First-principles data

Sc2Nb3Si4 in P21/c, #14
functional: r²SCAN
density: 5.28 g/cm³
energy above competing phases: -83 meV/atom
cohesive energy: 5.98 eV/atom
states at Fermi level: 0.42 per eV per atom

Cs2LiScCl6 in Fm-3m, #225
functional: r²SCAN
formation energy: -2.4 eV per atom

NaTl2FeO6 in P21/c
functional: r2SCAN+U
calculated least direct gap: 1.13 eV

NiAlO2 in R-3m
functional: r2SCAN+U
formation energy: -2.2 eV per atom

Na2ThF6 in P321
functional: HSE06
magnetic moment: 0.0 μB per atom

Cs2FeAuF6 in P4/mmm, #123
functional: r2SCAN with spin-orbit coupling in second variation
orbital moment of the most magnetic atom in r2SCAN: 0.008 μB

KMn2Zn2As3 in R-3m, #166
functional: r²SCAN
largest atomic moment: 4.01 μB
magnetisation: 0.00 T
lead of parallel spins over the best other order: -271 meV per magnetic atom

Ba4Cu2Hg2O9 in Pmmm
functional: r²SCAN
formation energy: -1.7 eV per atom

KLi2LaF6 in Fm-3m, #225
functional: HSE06
calculated least direct gap: 8.27 eV
density: 4.58 g/cm³
energy above competing phases: 118 meV/atom

ZnMnGa4Se8 in P-4
functional: PBEsol+DMFT at 600 K
magnetic ions' share of the states at the poorer edge of that gap: 0.0 %

GdAuSn in Pnma, #62
functional: r²SCAN
bulk modulus: 90 GPa

BaV2ReO8 in P-3m1, #164
functional: r²SCAN
density: 4.82 g/cm³
energy above competing phases: 35 meV/atom
cohesive energy: 6.00 eV/atom

ScB2N3 in Cmc21, #36
functional: r²SCAN
formation energy: -1.3 eV per atom

Ta3Nb3InSn in R3, #146
functional: PBE
magnetic moment: 0.0 μB per atom

caesium lithium sulphate in F-43m, #216
functional: r2SCAN0
magnetic moment: 0.0 μB per atom

Cu4TiS4 in I-42m, #121
functional: HSE06
calculated least direct gap: 2.74 eV

Sr2CrRuO6 in Pmma, #51
functional: r2SCAN+U
formation energy: -2.4 eV per atom

Fe3SbAs2O12 in P21/c
functional: a test of r2SCAN+U's magnetic order (no splitting calculated)
mean altermagnetic splitting in HSE06: 0.000 eV

YAgSn2Se4 in Cmmm, #65
functional: r²SCAN
volume: 26 Å³ per atom

LuPt in Pnma
functional: r²SCAN
bulk modulus: 121 GPa

Sr2Cr3CoAs4 in C2/m, #12
functional: r²SCAN
largest atomic moment: 3.46 μB
magnetisation: 0.47 T
size of the spin polarisation at Fermi level: 100 %
lead of parallel spins over the best other order: -44 meV per magnetic atom

KGdPt6B2 in P6/mmm, #191
functional: r²SCAN
magnetic moment: 0.7 μB per atom

Fe3TiO6 in R3, #146
functional: r2SCAN+rVV10
density: 5.14 g/cm³
energy above competing phases: 27 meV/atom
cohesive energy: 5.84 eV/atom
states at Fermi level: 0.15 per eV per atom

Li7TlSn in Imma, #74
functional: r²SCAN
largest atomic moment: 0.04 μB
magnetisation: 0.02 T
size of the spin polarisation at Fermi level: 12 %

YMnCo4 in P6/mmm, #191
functional: r²SCAN
magnetic moment: 1.6 μB per atom

TlVCl3 in Pm-3m, #221
functional: HSE06
formation energy: -1.5 eV per atom

Pb3ZrO8 in R-3, #148
functional: r²SCAN
formation energy: -1.6 eV per atom

ordered Cs0.5K0.5CdF3 in P4/mmm, #123
functional: HSE06
calculated least direct gap: 6.75 eV
density: 4.79 g/cm³
energy above competing phases: 11 meV/atom

K2NaScSb2 in Ibam
functional: HSE06
calculated band gap: 1.5 eV

CsBiF6 in R-3
functional: HSE06
calculated band gap: 5.4 eV

Y2Fe3S6 in C2/m
functional: r²SCAN
volume: 20 Å³ per atom

TlHgCl3 in Pm-3m, #221
functional: HSE06
calculated band gap: 0.5 eV
measured: TlHgCl3 (Pnma): band gap = 2.74 eV (single crystal, 292 K, optical absorption edge)